formula & space group & case & theory & remark & volume [Å^3/atom] & experimental value \\
\hline
In3PTe2 & I4/mmm & - & MACE-MPA-0 (machine-learned potential) & doubtful: it relaxed to a cell whose proportions differ from the given one's by over 8% & 28.2 & - \\
CsBr3 & P-1 & - & PBEsol & - & 46.2 & - \\
orthorhombic Cd2S2TeZn & Imm2, No. 44 & - & HSE06 & - & 26.5 & - \\
tetragonal Ag2CaIn & P4/mmm, No. 123 & - & LDA & - & 20.5 & - \\
RhPt2Zn4 & I4/mmm & - & PET-OMat-S (machine-learned potential) & doubtful: it relaxed to a cell whose proportions differ from the given one's by over 8% & 15.8 & - \\
triclinic As3B4GaPSb & P1, No. 1 & -2.4% [100] uniaxial strain & r2SCAN & - & 15.4 & - \\
rhombohedral CGeZr2 & R3m, No. 160 & - & PBEsol & - & 16.1 & - \\
tetragonal AgAu2Zn & P4/mmm, No. 123 & - & PBEsol & - & 16.0 & - \\
monoclinic As2CdMgSb2Si2 & C2, No. 5 & - & r2SCAN & - & 26.8 & - \\
tetragonal MgS & P42/mnm, No. 136 & under an applied pressure of 2 GPa & optB88-vdW & - & 23.4 & MgS (Fm-3m) at ambient pressure: volume 17.61 Å³/atom (diffraction) \\
rhombohedral CdGaSSb & R3m, No. 160 & - & LDA & - & 25.7 & - \\
orthorhombic Be2Cd3STe4 & Imm2, No. 44 & under an applied pressure of 4 GPa & r2SCAN & - & 25.6 & - \\
orthorhombic CaMgO5Zn3 & Imm2, No. 44 & - & PBEsol & - & 12.7 & - \\
In3GaSb4 & P-43m & - & LDA & - & 32.3 & - \\
tetragonal ScSr2 & I4/mmm, No. 139 & - & MACE-MPA-0 (machine-learned potential) & - & 41.5 & - \\
zinc-blende CdS & F-43m & - & PBEsol & - & 24.8 & volume 24.81 Å³/atom (diffraction) \\
hexagonal B4HfMg & P6/mmm, No. 191 & superlattice with a 1 + 1 repeat & AM05 & - & 9.7 & - \\
cubic Ag3FO4S & P-43m, No. 215 & under an applied pressure of 8 GPa & PET-MAD-S 1.6 (machine-learned potential) & - & 12.7 & - \\
trigonal CaO6PtW & P312, No. 149 & - & HSE06 & - & 13.0 & - \\
tetragonal Ag2HfLiNaS4 & P-42m, No. 111 & - & vdW-DF3-opt1 & - & 24.0 & - \\
K3BrI2 & P-3m1 & - & PBEsol & - & 40.4 & - \\
hexagonal BaRu & P63/mmc, No. 194 & - & LDA & - & 27.8 & - \\
LaPtN & P42/mmc & - & r2SCAN & - & 18.4 & - \\
V3Nb3Ir2 & R32 & - & PBEsol & - & 15.0 & - \\